DFT results

[r2SCAN, from the optical spectrum] Sc6Ir7Al16 (Fm-3m): plasma energy of the free electrons = 2.06 eV
[PBEsol, from the optical spectrum] MgPd₄PtSe (P4/mmm), wavelength: 633, thickness: 10: plasma energy of the free electrons = 3.17 eV
[r2SCAN, from the optical spectrum] ScPdGe (Pnma): plasma energy of the free electrons = 3.19 eV
[r2SCAN, from the optical spectrum] Y₆Se₅ (C2/m): plasma energy of the free electrons = 2.62 eV
[r2SCAN, from the optical spectrum] LiGaAl (Cmcm): plasma energy of the free electrons = 7.36 eV
[r2SCAN+rVV10, from the optical spectrum] RbScBr₃ (P6₃/mmc): plasma energy of the free electrons = 2.02 eV
[r2SCAN, from the optical spectrum] Li₂PtP (R3m): plasma energy of the free electrons = 5.90 eV
[r2SCAN, from the optical spectrum] HfMoP (I4/mmm): plasma energy of the free electrons = 5.06 eV
[r2SCAN, from the optical spectrum] PdPb₂ (Fm3̄m): plasma energy of the free electrons = 7.26 eV
[r2SCAN, from the optical spectrum] LuNiP (P6̄m2): plasma energy of the free electrons = 4.55 eV
[r2SCAN+rVV10, from the optical spectrum] BiF₄ (I4/mmm): plasma energy of the free electrons = 2.96 eV
[r2SCAN+rVV10, from the optical spectrum] RbRh2H7 (Cmmm): plasma energy of the free electrons = 4.20 eV
[r2SCAN, from the optical spectrum] PdTl (P6₃/mmc): plasma energy of the free electrons = 6.40 eV
[r2SCAN, from the optical spectrum] TaC (P63/mmc): plasma energy of the free electrons = 3.96 eV; vs experiment: TaC (Fm-3m): plasma energy = 7.9 eV (fit to optical phase data)
[r2SCAN, from the optical spectrum] hexagonal Mo₅Si₃: plasma energy of the free electrons = 3.31 eV
[r2SCAN+D4, from the optical spectrum] Zr₂BCl₂ (P3̄m1): plasma energy of the free electrons = 3.79 eV
[r2SCAN+rVV10, from the optical spectrum] LuHg₂ (P6/mmm): plasma energy of the free electrons = 6.31 eV
[r2SCAN, from the optical spectrum] Ba₃CaIr₂O₉ (P3̄m1): plasma energy of the free electrons = 1.90 eV
[r2SCAN, from the optical spectrum] PdTe₅ (P2/m): plasma energy of the free electrons = 4.53 eV
[r2SCAN+rVV10, from the optical spectrum] BaMg₄Si₂ (P4₂/mnm): plasma energy of the free electrons = 3.07 eV
[r2SCAN, from the optical spectrum] MgPt₂Ga₂Ge (P4̄m2): plasma energy of the free electrons = 6.62 eV
[r2SCAN, from the optical spectrum] CaCdPb₂ (P4/mmm): plasma energy of the free electrons = 6.89 eV
[r2SCAN, from the optical spectrum] MgAl2 (I4/mmm): plasma energy of the free electrons = 9.98 eV
[r2SCAN, from the optical spectrum] HfNbB₄ (P6/mmm): plasma energy of the free electrons = 7.01 eV
[r2SCAN, from the optical spectrum] Na₃MgPd₂Cd₄ (P4/mbm): plasma energy of the free electrons = 4.34 eV
[r2SCAN+rVV10, from the optical spectrum] TlCu₂Te₂ (I4/mmm): plasma energy of the free electrons = 3.49 eV
[r2SCAN, from the optical spectrum] YZrN₂ (R3̄m): plasma energy of the free electrons = 6.16 eV
[r2SCAN, from the optical spectrum] ZrSCl (P3m1): plasma energy of the free electrons = 3.66 eV
[PBEsol, from the optical spectrum] Y₂MgTe₂ (P4/nmm), wavelength: 633, thickness: 10: plasma energy of the free electrons = 4.01 eV
[r2SCAN, from the optical spectrum] TiTa₄C₅ (I4/mmm): plasma energy of the free electrons = 7.32 eV
[PBEsol, from the optical spectrum] LuOs₂Si₂ (I4/mmm), wavelength: 633, thickness: 10: plasma energy of the free electrons = 4.92 eV
[r2SCAN, from the optical spectrum] CaMg2Pd2 (I4/mmm): plasma energy of the free electrons = 5.69 eV